Computed values

At the DFT (PBEsol) level, BaSrHfTiO$_{6}$ (space group P4/nmm) (-1.5% biaxial strain in the (001) plane) shows an average volume per atom of 12.9 Å^3/atom.
According to DFT (LDA), copper monoselenide (CuSe) (space group P4/nmm) (+2.4% biaxial strain in the (001) plane) has an average volume per atom of 18.4 Å^3/atom. In experiments on unstrained CuSe (P63/mmc), the volume is 19.31 Å³/atom (diffraction).
According to PET-OMAD-S (machine-learned potential), TaSi5C3Ge3 (space group P3m1) has a lowest ω$_{opt}$(Γ) (< 0 if imaginary) of -37.76 1/cm.
According to DFT (PBEsol), Ga$_{3}$P$_{2}$As (space group P3m1) (+0.8% biaxial strain in the (0001) plane) has a unit-cell parameter a of 3.928 Å, a cell parameter along the c axis of 9.509 Å, a theoretical density of 4.523 g/cc, an average distance from each atom to its closest neighbor of 2.373 Å, a shortest P–X distance (X in the first shell) of 2.353 Å and a distance from phosphorus to the furthest atom in its first coordination sphere of 2.389 Å.
According to hybrid DFT (HSE06), an atomically thin sheet of HgGeSe$_{2}$ (remark: doubtful: the step to a band edge, which was taken from another method's bands, may not hold here) has an ionization potential of 5.86 eV.
At the PET-OMat-S+D3(BJ) (machine-learned potential) level, HfZr$_{2}$TiO$_{8}$ (space group Pm) (-0.75% biaxial strain in the (100) plane) shows an average volume per atom of 11.2 Å^3/atom.
At the WC level, CoFe (space group P4/nmm) shows a mean density of states in a window of roughly ±0.2 eV centred on E$_{F}$ of 0.824 states/eV per atom, a mean magnitude of the group velocity on the Fermi surface of 3.639 10⁵ m/s, a spin polarization around the Fermi energy of -17.32 % and a maximum spin magnetic moment on a single atom of 2.368 μB. Experimentally, Fe0.5Co0.5 (alloy) has an ordered moment of 2.9 μB (for Fe, neutron diffraction).
According to DFT (r2SCAN), In3AlB2N6 (space group Cm) (at 10 GPa) has an average volume per atom of 10.6 Å^3/atom.
According to DFT (PBEsol), CdMnS$_{2}$ (space group R3m) (remark: not the ground state) has a formation energy per atom of -0.56 eV per atom.
According to DFT (PBEsol), LiMgIn$_{2}$ (space group F-43m) (at 1.5 GPa) has a unit-cell parameter a of 6.965 Å, a theoretical density of 5.130 g/cc, an average distance from each atom to its closest neighbor of 3.016 Å, a shortest Mg–X distance (X in the first shell) of 3.016 Å, a distance from magnesium to the furthest atom in its first coordination sphere of 3.016 Å and a relative volume change of -3.628 %.
At the DFT (PBEsol) level, BaSrNb$_{2}$O$_{6}$ (space group P4/mmm) shows a formation energy per atom of -2.95 eV per atom.
According to MACE-MPA-0+D3(BJ) (machine-learned potential), cubic strontium titanium oxide (-1.2% biaxial strain in the (110) plane) has an average volume per atom of 11.8 Å^3/atom. When unstrained SrTiO3 (Pm-3m) is measured, the volume is 11.91 Å³/atom (diffraction).
At the PET-OMAD-S (machine-learned potential) level, wurtzite InP (space group P63mc) shows an elastic stiffness coefficient c$_{44}$ of 26.20 GPa, a Poisson's ratio (Hill) of 0.297, an empirically estimated Vickers hardness of 4.516 GPa, a longitudinal sound velocity v$_{l}$ (polycrystalline) of 4.662 km/s, a polycrystalline shear wave velocity of 2.506 km/s and a Debye temperature from elastic constants of 283.3 K. Experiment gives InP (F-43m) a Poisson's ratio of 0.36 and a microindentation hardness of 4.3 GPa (300 K). Experiment gives InP (zincblende, F-43m) a longitudinal speed of sound of 5.13 km/s (300 K), a transverse speed of sound of 3.1 km/s (300 K) and a Debye temperature of 321 K (300 K).
At the Tersoff (force field) level, zinc-blende gallium(III) nitride (space group F-43m) (+0.75% uniaxial strain along [111]) shows an energy difference ΔE with respect to the unstrained lattice of 0.636 meV per atom and a σ (uniaxial, tension positive) of 2.397 GPa.
According to DFT (r2SCAN), an atomically thin sheet of TiSnSe$_{4}$ has a lowest ω$_{opt}$(Γ) (< 0 if imaginary) of 34.11 1/cm.
According to DFT (PBE), MgMn5S3Se3 (space group P3m1) (+3% biaxial strain in the (10-10) plane) has a cell parameter along the c axis of 20.53 Å, a theoretical density of 3.509 g/cc, an average distance from each atom to its closest neighbor of 2.498 Å, a shortest Mn–X distance (X in the first shell) of 2.440 Å, a distance from manganese to the furthest atom in its first coordination sphere of 2.617 Å and an out-of-plane strain ε$_{⊥}$ for the (10-10) orientation of -3.405 %.